Formula; Symmetry; System; Method; Result; experiment
Be2SiO4 (beryllium orthosilicate); I-42d, No. 122; -; r2SCAN; "density ρ 3.22 g/cm3; energy relative to competing phases 75 meV per atom; atomization energy per atom 6.31 eV/atom"; Be2SiO4 (phenakite, R-3): density = 2.98 g/cm³ (measured specific gravity)
Sm2YbCF4; R-3m, No. 166; -; r2SCAN; V/N 15.3 Å3/atom; -
YCl3 (yttrium(III) chloride); Cmcm, No. 63; -; r2SCAN+D4; V/N 24.1 Å3/atom; YCl3 (C2/m): volume = 31.05 Å³/atom (diffraction)
PdO2 (palladium(IV) oxide); P-3m1, No. 164; -; rev-vdW-DF2; E_exf 20.4 meV/Å^2; -
cesium ruthenium phosphide (CsRu4P3); P4/mmm, No. 123; -; r2SCAN+rVV10; E_form -0.55 eV/atom; -
EuCuP; P63/mmc; -; r2SCAN; E_form -1.03 eV/atom; -
Cl–Si(O)(O)–O–Si–CH3 surface dimer (ε = +0.5%); -; -; PBE; E_strain + E_steric 0.85 eV per dimer; -
TiC/HfO2(2.1 nm)/SiO2(0.5 nm) (cap plane: 2 Zr, O-plane vacancies: 3, contact-plane vacancies: 4, 2nd plane: 2 N + 1 O); -; -; r2SCAN; "V_th 0.0476 V; log₁₀(J_gate) -2.93 A/cm²; effective metal work function 4.25 eV"; -
ordered Ba0.5Ca0.5Pt; Pmmn, No. 59; -; r2SCAN; V/N 26.3 Å3/atom; -
ErYIr2 intermetallic; Fm-3m, No. 225; -; r2SCAN; "density ρ 13.59 g/cm3; energy relative to competing phases 1 meV per atom; total density of states (TDOS) at E_F 0.23 per eV per atom"; -
CsBaPtAu intermetallic; P21/m, No. 11; -; PBE; magnetic moment per atom 0.00 Bohr magnetons per atom; -
Y2CuO2I3; P4/nmm; (001) surface, another cut; r2SCAN+rVV10; E_surf 0.13 J m-2; -